Calculated properties

Compound  Space group  Case  measured  Theory  Remark  Theoretical energy gap [eV]
LuSeF  Cmcm  -  -  SOGGA  -  2.3
Ga6InAs5Sb2  Imm2  -  -  r2SCAN+SOC  doubtful: the gap is so narrow that the bands may be crossed or inverted  0.0
Ta-Mn-Ru compound TaMn4Ru  F-43m  -1% isotropic strain within the (111) plane  -  DFT (r2SCAN)  -  0.0
Na2ThBr6 (sodium thorium bromide)  P-31m  -  -  optB88-vdW  -  3.8
Li-Ni compound LiNi  R-3m  -  -  DFT (r2SCAN)  -  0.0
NbSi3C4  R3m  -  -  PBEsol+DMFT  -  0.0
Ti-Mo-Al compound Ti3MoAl2  P4/mmm  -  -  DFT (PBEsol)  -  0.0
CdPbBr2I2  C2/m  under +2.25% shear between [010] and [001]  -  HSE06+D3  -  3.4
Nb3Ta3As3Sb2P  C2  4 GPa  -  hybrid DFT (HSE06)  -  0.0
GeSi2  P-3m1  +1.5% isotropic strain within the (0001) plane  -  hybrid DFT (HSE06)  -  1.0
Al2NiAu2Zr3Mg  Amm2  -  -  BEEF-vdW  -  0.0
VCu  Pm-3m  -  -  DFT-LDA  -  0.0
Sb4Se3  Pnma  1 GPa  -  N12-SX  -  1.5
GaTaO4 (gallium tantalate)  F-43m  -  GaTaO4 (P2/c): band gap 4.61 eV (powder, diffuse reflectance)  DSH  -  9.3
InSrClBr2  P21/m  biaxially strained by +2.4% in the (001) plane, cell otherwise fixed  -  DFT (PBEsol)  -  2.8
SrThF6  R-3  -  -  DFT (r2SCAN)  -  7.6